| crystal | symmetry | case | method | remark | result | experimental value |
|---|---|---|---|---|---|---|
| KLaAl8 | C2/m | (010) surface, 6.6 Å film | DFT-PBE | doubtful | density of states within about 0.2 eV of the Fermi level 0.486 states/eV per atom | - |
| ZnMgO$_2$ | No. 187 | (11-20) face, 8.8 Å thick | HSE06@PBE | - | calculated smallest direct gap 3.857 eV | ZnMgO2 (alloy, P63mc): band gap = 4.5 eV (film) |
| Mo3WS4Se4 | R3m | P substituting for Se (next to 3 Mo), 1 in 8 | r2SCAN+D3(BJ) | - | substitution energy 1.28 eV | - |
| Fe$_3$GaO$_6$ | No. 146 | - | PET-OMat-S (machine-learned potential) | - | volume 10.5 Å³ per atom | - |
| Al$_2$NiRu | No. 123 | (110) face, 4.2 Å thick | DFT-PBEsol | doubtful | density of states within about 0.2 eV of the Fermi level 0.730 states/eV per atom | - |
| GaAl2PAs2 | P3m1 | neutral Ga vacancy, 24-atom cell, from the pure elements | PBE+D3(BJ) | doubtful: it includes the strain energy of another functional's geometry | defect formation energy 3.49 eV | - |
| hcp silver | No. 194 | (0001) face, 11.8 Å thick | DFT (LDA) | - | density of states within about 0.2 eV of the Fermi level 0.292 states/eV per atom | - |
| Co$_2$WVSi$_2$ | No. 26 | (010) face, 6.8 Å thick | DFT-PBEsol | - | surface energy 3.18 J/m² | - |
| Bi$_2$Sb$_2$S$_3$Te$_3$ | No. 12 | - | HSE06@PBE | - | calculated smallest direct gap 0.474 eV | - |
| TiHf$_3$O$_8$ | No. 42 | H$_{i}^{×}$ defect, 24-atom simulation cell, with respect to the elemental phases | MACE-MPA-0 (machine-learned potential) | - | defect formation energy 0.40 eV | - |
| Ge3C | P63mc | - | DFT-PBE | doubtful | density of states within about 0.4 eV of the Fermi level 0.177 states/eV per atom | - |
| CsCl-type LaHg | Pm-3m | (110) surface, 8.3 Å film | DFT-PBE | - | mean distance to the nearest neighbour 3.314 Å; distance between the film's outermost nuclei 5.361 Å; shortest distance between two atoms 3.308 Å | - |
| Cu$_5$Ni$_5$Ce$_2$ | No. 38 | - | DFT-PBE | - | net moment 0.02 μB per atom | - |
| Al$_2$GaScN$_4$ | No. 6 | V$_{N}^{×}$ defect (next to 1 Al, 1 Ga and 2 Sc), calculated in a cell of 32 atoms | DFT-PBEsol | - | net spin moment of the cell 0.999 μB; largest spin moment on one atom 0.156 μB | - |
| CrSr$_3$N$_3$ | No. 176 | (0001) face, 13.1 Å thick | DFT-PBE | doubtful | mean distance to the nearest neighbour 2.123 Å; distance between the film's outermost nuclei 10.48 Å; shortest distance between two atoms 1.727 Å | - |
| ZrTiSe4 | Cmmm | - | GFN1-xTB (tight binding) | doubtful: it relaxed to a cell whose proportions differ from the given one's by over 8% | density of states within about 0.4 eV of the Fermi level 0.887 states/eV per atom | - |